{"compound": "tetragonal K2Na2OI2", "space_group": "I4/mmm, tetragonal", "system": "at 1 GPa", "method": "DFT-PBEsol", "lattice constant a [Å]": 5.128, "lattice constant c [Å]": 15.37, "density [g/cm³]": 3.239, "mean distance to the nearest neighbour [Å]": 2.553, "shortest distance from I to its first shell of neighbours [Å]": 3.044, "longest distance from I to its first shell of neighbours [Å]": 3.044}
{"compound": "monoclinic In3PAsSb", "space_group": "Cm, monoclinic", "system": "(001) plane strained biaxially by -2.4%", "method": "DFT-PBE", "volume [Å³/atom]": 29.8}
{"compound": "rhombohedral Zr2W3N5", "space_group": "R-3m, rhombohedral", "method": "DFT-PBE", "energy of formation [eV/atom]": -0.56}
{"compound": "tetragonal CdHgTe2", "space_group": "P-4m2, tetragonal", "method": "PBE+D3(BJ)", "calculated band gap [eV]": 0.00}
{"compound": "Ni8GeSi7", "space_group": "Pm", "system": "-3% biaxial strain in the (100) plane", "method": "DFT-r2SCAN", "volume [Å³/atom]": 11.7}
{"compound": "In3Ga2P4As", "space_group": "R3m", "system": "at 8 GPa", "method": "DFT-PBEsol", "calculated band gap [eV]": 0.83}
{"compound": "cubic niobium phosphide (NbP)", "space_group": "Fm-3m, cubic", "method": "WC", "remark": "doubtful", "density of states within about 0.2 eV of the Fermi level [states/eV per atom]": 0.726, "mean Fermi velocity [10⁵ m/s]": 6.767}
{"compound": "Sn8S3Se3Te2", "space_group": "Pm", "system": "+3% uniaxial strain along [100]", "method": "rev-vdW-DF2", "longest distance from Se to its first shell of neighbours [Å]": 2.812, "mean transverse strain [%]": -0.868}
{"compound": "trigonal GaNb2AsS4", "space_group": "P-3m1, trigonal", "method": "PET-OMat-S (machine-learned potential)", "bulk modulus [GPa]": 71}
{"compound": "TiMo2ReS8", "space_group": "P-6m2", "system": "+4.5% shear strain between [11-20] and [1-100]", "method": "rev-vdW-DF2", "mean distance to the nearest neighbour [Å]": 2.399, "shortest distance from Re to its first shell of neighbours [Å]": 2.381, "longest distance from Re to its first shell of neighbours [Å]": 2.399}
{"compound": "monoclinic Sc2Ti2O7", "space_group": "C2/m, monoclinic", "method": "vdW-DF2", "volume [Å³/atom]": 13.9}
{"compound": "MnMoP2", "space_group": "P-6m2", "system": "at 3 GPa", "method": "DFT-r2SCAN", "density of states within about 0.4 eV of the Fermi level [states/eV per atom]": 0.428, "largest spin moment on one atom [μB]": 2.497}
{"compound": "Sn4S3Se2Te3", "space_group": "Pm", "system": "-1.2% uniaxial strain along [010]", "method": "vdW-DF2", "remark": "doubtful: it includes the strain energy of another functional's geometry", "energy relative to the unstrained cell [meV/atom]": 9.155}
{"compound": "tetragonal Ca6PBiCl6", "space_group": "P4/mmm, tetragonal", "method": "DFT (LDA)", "remark": "doubtful: it includes the strain energy of another functional's geometry", "energy of formation [eV/atom]": -2.05}
{"compound": "rhombohedral CdRuPBi", "space_group": "R3m, rhombohedral", "method": "SevenNet-0 (machine-learned potential)", "remark": "doubtful: it relaxed to a cell whose proportions differ from the given one's by over 8%", "volume [Å³/atom]": 22.8}
{"compound": "trigonal W2NbCrN4", "space_group": "P3m1, trigonal", "system": "(0001) plane strained biaxially by -1%", "method": "DFT-r2SCAN", "strain normal to the (0001) plane [%]": 0.513}
{"compound": "face-centered cubic palladium", "method": "DFT-PBEsol", "density of states within about 0.2 eV of the Fermi level [states/eV per atom]": 2.134, "mean Fermi velocity [10⁵ m/s]": 2.932}
{"compound": "HfTiS6", "system": "two-dimensional (2D) nanosheet, biaxially strained in plane by +2%", "method": "DFT-PBEsol", "mean electron mass [m_e]": 0.61}
{"compound": "rhombohedral Zr2NP", "space_group": "R-3m, rhombohedral", "method": "DFT-PBE", "energy of formation [eV/atom]": -1.46}
{"compound": "trigonal BaZnSe2", "space_group": "P3m1, trigonal", "method": "PBEsol+D3", "volume [Å³/atom]": 31.0}
{"compound": "trigonal WVSeTe3", "space_group": "P3m1, trigonal", "system": "in the unit cell of WMoSeTe3", "method": "rev-vdW-DF2", "mean distance to the nearest neighbour [Å]": 2.649, "mean distance from the V site to its 6 nearest neighbours [Å]": 2.607}
{"compound": "hexagonal SbTaBi2I2", "space_group": "P-6m2, hexagonal", "method": "DFT-PBEsol", "density of states within about 0.2 eV of the Fermi level [states/eV per atom]": 0.685}
{"compound": "SnGe3S2Se2", "space_group": "Pm", "method": "rev-vdW-DF2", "volume [Å³/atom]": 23.2}
{"compound": "cubic STO", "system": "-4.5% axial strain in the [111] direction", "method": "rigid-ion Morse (force field)", "volume [Å³/atom]": 11.8, "experiment": "unstrained SrTiO3 (Pm-3m): volume = 11.91 Å³/atom (diffraction)"}